Computed values

| Crystal | Space group | System | Method | Result | measured |
|---|---|---|---|---|---|
| ZnGa2SiP4 | I-42m | - | AFQMC on cohesion (against r2SCAN) | correction by AFQMC to the cohesive energy 0.09 eV per atom | - |
| zincblende GaP | F-43m, no. 216 | - | r²SCAN | volume 20.3 Å³/atom | volume 20.24 Å³/atom (diffraction) |
| monoclinic Fe₂Co₅ | C2/m, no. 12 | - | r²SCAN | energy of formation -0.12 eV/atom | - |
| tetragonal LaIr₂Ge₂ | P4/nmm, no. 129 | - | r²SCAN | volume 18.7 Å³/atom | - |
| Al2CO | R-3m | - | HSE | computed least direct gap 1.76 eV | - |
| TaMnP | Pnma | - | r²SCAN | mean voltage with Li down to 0.05 V 0.37 V; capacity for Li down to 0.05 V 301 mAh/g; change of volume with Li down to 0.05 V 118 % | - |
| orthorhombic Re₂Co₃Al | Cmmm, no. 65 | - | r²SCAN | energy of formation -0.06 eV/atom | - |
| ZnMnTi2O6 | R3 | (10-14) surface | r²SCAN | surface energy 0.96 J/m2 | - |
| trigonal K₃YSb₂O₆ | P-3m1, no. 164 | - | r²SCAN | density 4.04 g/cm³; energy above competing phases -52 meV/atom; cohesive energy 4.58 eV/atom | - |
| CuPt-ordered GaAlAs₂ | R3m, no. 160 | - | r2SCAN+rVV10 | volume 22.6 Å³/atom | - |
| orthorhombic ZrFeSi | Pnma, no. 62 | - | r²SCAN | volume 15.4 Å³/atom | - |
| monoclinic Cd₂Ge₂Sb₃N | C2, no. 5 | - | GGA-PBEsol | energy of formation 0.14 eV/atom | - |
| monoclinic Ba₃SrI₈ | Pm, no. 6 | - | r²SCAN | bulk modulus 20 GPa | - |
| orthorhombic ScFeP | Pnma, no. 62 | - | r²SCAN | largest atomic moment 2.44 μB; magnetisation 0.54 T; size of the spin polarisation at Fermi level 69 %; lead of parallel spins over the best other order 48 meV per magnetic atom | - |
| orthorhombic BaFe₂O₄ | Cmc2₁, no. 36 | - | r²SCAN | volume 15.4 Å³/atom | volume 15.40 Å³/atom (diffraction) |
| rhombohedral Bi₆TeO₁₂ | R-3, no. 148 | - | HSE | computed band gap 3.52 eV | - |
| orthorhombic Mn₂PdB | Cmcm, no. 63 | - | GGA-PBEsol | shear modulus 87 GPa; Young's modulus 229 GPa | - |
| rhombohedral GaAlAsP | R3m, no. 160 | - | r²SCAN | energy of formation -0.58 eV/atom | - |
| TiMnSn4 | P6222 | - | r²SCAN | volume 21.8 Å³/atom | - |
| tetragonal Pb₂ZrTiO₆ | I4mm, no. 107 | - | r²SCAN | net moment 0.00 μB/atom | - |
| monoclinic InAl₂As₃ | Cc, no. 9 | - | r²SCAN | net moment 0.00 μB/atom | - |
| orthorhombic HfTa₃Ga₂ | Fmm2, no. 42 | - | r²SCAN | net moment 0.00 μB/atom | - |
| monoclinic Cu₂B₂TeSe₃ (210) | C2, no. 5 | - | r²SCAN | surface energy 0.35 J/m2 | - |
| akimotoite (MgSiO₃) | R-3, no. 148 | - | derived from diffusion Monte Carlo on cohesion (with LDA's fixed nodes) and from the RPA on formation and cohesion (on r2SCAN's orbitals) | shortfall of the RPA's cohesive energy 0.26 eV per atom | - |
| tetragonal Sc₂Ni₂Sn | P4/mbm, no. 127 | - | r2SCAN+DMFT at 600 K with a fixed double counting, paramagnetic | paramagnet's gap by DMFT 0.0 eV; mass enhancement by DMFT 1.10; electronic heat capacity coefficient γ by DMFT, per formula unit 8.9 mJ/(mol K²); largest instantaneous local moment along one axis by DMFT 0.96 μB; paramagnet's largest lasting local moment along one axis by DMFT 0.00 μB | - |
| cubic Ca₃InN | Pm-3m, no. 221 | - | r²SCAN | volume 23.9 Å³/atom | - |
| tetragonal CoZn₃ | I4/mmm, no. 139 | - | r²SCAN | largest atomic moment 1.29 μB; magnetisation 0.24 T; size of the spin polarisation at Fermi level 49 %; lead of parallel spins over the best other order 9 meV per magnetic atom | - |
| orthorhombic Sc₂Zn (001) | Cmcm, no. 63 | - | r²SCAN | surface energy 1.31 J/m2 | - |
| tetragonal Zr₃Pd₄Bi₄ | I-42m, no. 121 | - | r²SCAN | volume 24.3 Å³/atom | - |
| cubic LiH | Fm-3m, no. 225 | reaction: emptying_H2 | the RPA on a reaction (on r2SCAN's orbitals) | mean energy to give off all its H2 by the RPA 1.93 eV per molecule | - |
| tetragonal LaRuGe₃ | I4mm, no. 107 | - | r²SCAN | net moment 0.00 μB/atom | - |
| orthorhombic CuGeAsSe | Pca2₁, no. 29 | - | r²SCAN | net moment 0.00 μB/atom | - |